Calculated properties

* Ag2Sr(121) surface (space group Imma, #74): DFT (r2SCAN) workfunction 2.98 eV
* AsHgSbSn3(210) surface (space group P21/m, #11): RPBE workfunction 3.90 eV
* HfTcV(103) surface (space group Imma, #74): DFT (r2SCAN) workfunction 3.93 eV
* fluorite-type cobalt disilicide(111) surface (space group Fm-3m, #225), non-spin-polarized: r2SCAN+rVV10 workfunction 5.29 eV; vs measured: CoSi2 (Fm-3m): work function = 4.77 eV (photoemission in ultrahigh vacuum)